Computed values

[DFT (PBEsol)] bridgmanite (MgSiO3) (space group Pnma), (001) surface, 4.8 Å film: CBM depth below vacuum = 2.43 eV
[HSE03] WSe2, neutral Se vacancy in a sheet, 36-atom cell (remark: doubtful): CBM depth below vacuum = 3.84 eV
[LAK] demicheleite-(I) (BiIS), (010) facet, 8.4 Å thin film: CBM depth below vacuum = 3.81 eV [experiment: BiIS (Pnma): electron affinity 4.3 eV (film, nanostructure, UPS ionisation energy minus optical gap)]
[DFT (PBE)] rhombohedral ClHNa2 (space group R-3m), (11-20) facet, 7.4 Å thin film: CBM depth below vacuum = 1.50 eV